Formula & Space group & Case & Functional & Result & measured \\
\hline
rhombohedral BaI6Sn2 & R-3m & - & r2SCAN & r2SCAN gap without the coupling 1.98 eV & - \\
rhombohedral O24P6Sb2Ti3 & R3 & - & r2SCAN & mean Bader basin volume (Ti) 7.1 Å³; mean Bader basin volume (Sb) 20.6 Å³; mean Bader basin volume (P) 2.8 Å³; mean Bader basin volume (O) 15.9 Å³ & - \\
La2PtCu5 & Cmcm & - & r2SCAN & interband ε2 (3 eV) 13; interband ε2 (5 eV) 6.1 & - \\
trigonal Ag2Br9NpRb3 & P-3m1 & - & r2SCAN+rVV10 & electron effective mass 6.70 electron masses & - \\
monoclinic Ca5Mg2Sr4 & P2/m & - & r2SCAN & volume 44.5 Å³ per atom & - \\
rhombohedral Ba2La2MnO12W2 & R-3m & - & r2SCAN+U & electron density of states mass 5.3 m_e; effective density of conduction states at 300 K 3e+20 per cm³; distance to the next conduction band of its spin 0.05 eV; hole mass 3.6 m_e; hole density of states mass 7.0 m_e; effective density of valence states at 300 K 4.7e+20 per cm³ & - \\
tetragonal LiNd5Se8 & I-4 & - & r2SCAN+rVV10 & electron effective mass 0.60 electron masses & - \\
orthorhombic B4EuRu & Pbam & 99Ru Mössbauer resonance & r2SCAN & isomer shift against Ru metal (Ru) -0.20 mm/s; quadrupole coupling (Ru) 0.29 mm/s; field gradient Vzz (Ru) 3.70 ×10²¹ V/m²; field gradient's asymmetry (Ru) 0.23 & - \\
orthorhombic CaPd2Si & Pnma & - & r2SCAN & interband ε2 (0.5 eV) 47; interband ε2 (0.75 eV) 34; interband ε2 (1 eV) 25; interband ε2 (1.25 eV) 18; interband ε2 (1.5 eV) 16; interband ε2 (2 eV) 16 & - \\
cubic Fr2NaCmI6 & Fm-3m & - & HSE06 & computed least direct gap 4.16 eV; computed band gap with spin-orbit coupling 3.71 eV & - \\
Sc6Ge2SiTe3 & C2/m & - & r2SCAN & volume 23.3 Å³ per atom & - \\
triclinic Fe3LiO4 & P-1 & - & r2SCAN+U & hole mass (along [10−1]) 1.6 m_e; hole mass (at 4° from [1−10]) 24 m_e & - \\
orthorhombic Al2Sr3Zn3 & Cmcm & - & r2SCAN & states at the Fermi level 0.49 per eV per atom & - \\
tetragonal Ba3HfS5 & I4/mcm & - & r2SCAN+rVV10 & electron mass (in the ab plane) 1.9 m_e; electron mass (along c) 0.91 m_e & - \\
monoclinic La6N5 & C2/m & - & r2SCAN & electrons per atom (filled shells, La 5d) 1.6; band centre from the Fermi level (filled shells, La 5d) -2.42 eV; electrons per atom (filled shells, La 4f) 0.2; band centre from the Fermi level (filled shells, La 4f) -2.35 eV; electrons per atom (filled shells, N 2p) 3.9; band centre from the Fermi level (filled shells, N 2p) -2.68 eV & - \\
tetragonal Mg2RhZn6 & P4_2/mnm & - & r2SCAN & mean Bader charge (Mg) 1.59 e; mean Bader charge (Rh) -1.27 e; mean Bader charge (Zn) -0.32 e & - \\
Fe2Pd8Sn & C2/m & - & r2SCAN+SOC & magnetic anisotropy constant 0.49 MJ/m³; magnetic anisotropy energy 0.25 meV per magnetic atom; magnetic anisotropy field 2.1 T; magnetic hardness parameter 1.34; bound on the energy product 68 kJ/m³; spin magnetisation 0.58 T & - \\
Sc2Sb & I4/mmm & - & r2SCAN & magnetisation 0.23 T; spin polarisation at Fermi level 17 % & - \\
hexagonal AlPdZr & P-62m & - & r2SCAN & absorption of a small sphere in water (400 to 700 nm) 14 μm²/μm³; absorption of a small sphere in water (700 to 1350 nm) 3.7 μm²/μm³ & - \\
rhombohedral N3WY & R3c & - & r2SCAN & electron density of states mass 4.4 m_e; effective density of conduction states at 300 K 2.3e+20 per cm³; distance to the next conduction band 0.23 eV; hole mass 1.5 m_e; hole density of states mass 4.9 m_e; effective density of valence states at 300 K 2.7e+20 per cm³ & - \\
orthorhombic Br4CdIn2 & Pbam & - & r2SCAN+rVV10 & mean Bader basin volume (Cd) 17.0 Å³; mean Bader basin volume (In) 32.5 Å³; mean Bader basin volume (Br) 34.4 Å³ & - \\
monoclinic La3PTe2 & C2/c & - & r2SCAN+rVV10 & volume 31.6 Å³ per atom & - \\
YSc5In4 & P4/mmm & - & r2SCAN & field gradient Vzz (Y) -1.03 ×10²¹ V/m²; field gradient's asymmetry (Y) 0.00 & - \\
trigonal CaF9Mg2Rb3 & P-3m1 & - & r2SCAN & electrons per atom (filled shells, Rb 4p) 6.0; band centre from the valence band top (filled shells, Rb 4p) -6.61 eV; electrons per atom (filled shells, F 2p) 5.8; band centre from the valence band top (filled shells, F 2p) -0.96 eV & - \\
Ti3Co2Al3 & P-62m & - & r2SCAN & computed band gap 0.00 eV & - \\
orthorhombic Al9La3Zn2 & Immm & - & r2SCAN & permittivity at 633 nm (ε1) -3.6; permittivity at 633 nm (ε2) 28 & - \\
MgCoBr4 & C2/m & - & r2SCAN+U+rVV10 shifted to the HSE06 gap & onset of direct absorption at 1 per μm 3.90 eV; computed onset above band gap 0.23 eV; onset of direct absorption at 10 per μm 4.51 eV; direct absorption at 589 nm 0.00 per μm; efficiency of an ideal solar cell 0.5 μm thick by direct absorption 0.1 % & - \\
tetragonal Ca2NiPt4Sn3 & P-4m2 & - & r2SCAN & computed band gap 0.00 eV & - \\
YFe6Zn6 & Immm & - & r2SCAN & states at the Fermi level per eV per atom of its element (Y 4d) 1.11; states at the Fermi level per eV per atom of its element (Fe 3d) 0.77; states at the Fermi level per eV per atom of its element (Zn 3d) 0.016 & - \\
monoclinic O6ScSr2Ta & P2_1/c & - & HSE06 & computed band gap 5.12 eV & - \\
tetragonal Rh2Si2Yb & I4/mmm & - & r2SCAN & bulk modulus 147 GPa & bulk modulus = 189 GPa (300 K) \\
monoclinic MgNiSn3 & C2/m & - & r2SCAN & formation energy -0.02 eV per atom & - \\